According to MS2, α-quartz SiO₂ has a volume of 12.7 Å³ per atom. In experiments on it, the volume is 12.57 Å³/atom (diffraction). At the PBE level, Al₄Sb₃P in P4̄3m, No. 215 shows a density of 3.789 g/cm3, an average nearest-neighbor distance of 2.541 angstrom, a unit-cell edge length a of 6.045 angstrom and a mean distance d_avg of the 4 nearest atoms from the Al site of 2.621 angstrom. At the SevenNet-0 (machine-learned potential) level, Zn₂SSe in P3m1, No. 156 (+2% biaxial strain in the (0001) plane) (remark: without LO-TO splitting) shows a maximum zone-center phonon frequency (no LO-TO splitting) of 256 cm-1. At the PBEsol level, Al₃P₂As in I4̄m2, No. 119 shows a unit-cell edge length a of 3.917 angstrom, a c-axis length of 16.62 angstrom, a density of 2.837 g/cm3 and an average nearest-neighbor distance of 2.389 angstrom. According to MEAM (force field), MnFe₃ in C2/m, No. 12 has a volume of 11.9 Å³ per atom. According to PET-OMAD-S (machine-learned potential), Zr₃NbC₄ in R3̄m, No. 166 (-0.5% biaxial strain in the (0001) plane) has an energy difference ΔE with respect to the unstrained lattice of 0.836 meV atom⁻¹ and a direction-averaged in-plane stress σip (positive for tension) of -2.217 GPa. At the PET-OMAD-S (machine-learned potential) level, Li₄NCl in R3̄m, No. 166 (-1% biaxial strain in the (0001) plane) shows a volume of 12.2 Å³ per atom. At the LDA level, Cs2TlBiI6 in Fm-3m shows a calculated band gap Eg of 1.28 eV. According to LDA, BaSrZr₂O₆ in Pmm2, No. 25 (-2.4% uniaxial strain along [001]) (remark: doubtful) has a hole effective mass mh* harmonically averaged over directions of 1.208 m_0. At the r2SCAN level, MoReTe₄ in P6̄m2, No. 187 shows a D(E) averaged from about 0.2 eV below to about 0.2 eV above EF of 0.559 states/eV per atom. At the GW (G0W0@PBE) level, LiH in Fm-3m (-2% biaxial strain in the (001) plane) shows a calculated direct gap Eg,dir of 4.704 eV. At the LDA level, NaAg₂PS₄ in I4̄2m, No. 121 (-1.2% uniaxial strain along [001]) shows a volume of 20.8 Å³ per atom.